trigonal magnesium dibromide in P-3m1 by r²SCAN+rVV10 => average volume per atom 26.5 Å^3/atom
trigonal YCuZnP2 in P3m1 by r²SCAN => average volume per atom 17.7 Å^3/atom
hexagonal Cs4LuSc3O8 in P63/mmc by r²SCAN => average volume per atom 16.5 Å^3/atom
orthorhombic PtGeSe in Pca21 by r²SCAN => average volume per atom 18.6 Å^3/atom [experiment: volume = 18.24 Å³/atom (diffraction)]
monoclinic TlSiH2Cl in P21/m by r²SCAN+rVV10 => average volume per atom 21.5 Å^3/atom
triclinic In3Sn4P3S4 in P1 by r²SCAN+rVV10 => average volume per atom 24.9 Å^3/atom
CoSeBr in Pmmn by r²SCAN+rVV10 => average volume per atom 20.9 Å^3/atom
ZrCl2 in C2/m by r²SCAN+rVV10 => average volume per atom 22.3 Å^3/atom [experiment: ZrCl2 (R3m): volume = 21.33 Å³/atom (diffraction)]
rhombohedral cesium orthophosphate in R3m by PBEsol => average volume per atom 21.8 Å^3/atom
rhombohedral LaCo4Si3P9 in R3 by r²SCAN => average volume per atom 14.2 Å^3/atom
hexagonal Lu3Si3B2H in P-62m by r²SCAN => average volume per atom 14.8 Å^3/atom
rhombohedral boron trisulfide in R-3c by r²SCAN => average volume per atom 19.0 Å^3/atom [experiment: B2S3 (P21/c): volume = 20.04 Å³/atom (diffraction)]
La3FeN4 in Pmmm by r²SCAN => average volume per atom 15.8 Å^3/atom
rhombohedral Sc2CO in R-3m by r²SCAN => average volume per atom 16.4 Å^3/atom
orthorhombic Hf3Zr3ReBi2 in Ama2 by r²SCAN => average volume per atom 22.6 Å^3/atom
triclinic NaVMoO6 in P-1 by r²SCAN => average volume per atom 12.9 Å^3/atom
hexagonal La2Cu2I in P-6m2 by r²SCAN+rVV10 => average volume per atom 27.1 Å^3/atom
orthorhombic SnGeS3 in Ima2 by r²SCAN+rVV10 => average volume per atom 23.7 Å^3/atom [experiment: SnGeS3 (P21/c): volume = 24.47 Å³/atom (diffraction)]
orthorhombic KZnScTe3 in Cmcm by r²SCAN => average volume per atom 31.4 Å^3/atom
rhombohedral Ti5OsSb in R3m by r²SCAN => average volume per atom 16.7 Å^3/atom
LiBeF3 in Ama2 by r²SCAN+rVV10 => average volume per atom 13.1 Å^3/atom
tetragonal TiTa4W in P4/mmm by r²SCAN+rVV10 => average volume per atom 17.4 Å^3/atom
tetragonal NaIF4 in I4/mcm by r²SCAN => average volume per atom 15.7 Å^3/atom
NbSbO4 in C2/c by r²SCAN => average volume per atom 13.8 Å^3/atom [experiment: NbSbO4 (Pna21): volume = 13.47 Å³/atom (diffraction)]
GaTeCl in Pnnm by r²SCAN+rVV10 => average volume per atom 28.7 Å^3/atom [experiment: volume = 28.80 Å³/atom (diffraction)]
La2Th3Sn3B in P63/mcm by r²SCAN+rVV10 => average volume per atom 28.9 Å^3/atom
rhombohedral Li2IrPt in R-3m by r²SCAN+rVV10 => average volume per atom 13.3 Å^3/atom
trigonal HfTiMo in P3m1 by r²SCAN => average volume per atom 17.9 Å^3/atom
monoclinic Li2Zn2SiTe5 in C2 by r²SCAN => average volume per atom 29.2 Å^3/atom
hexagonal Ca3O2(OH)2 in P63mc by r²SCAN+rVV10 => average volume per atom 11.9 Å^3/atom
famatinite-type Cu3SbSe4 by r²SCAN+rVV10 => average volume per atom 22.3 Å^3/atom [experiment: volume = 22.59 Å³/atom (diffraction)]
rhombohedral K2Al2As2O7 in R-3m by r²SCAN => average volume per atom 16.7 Å^3/atom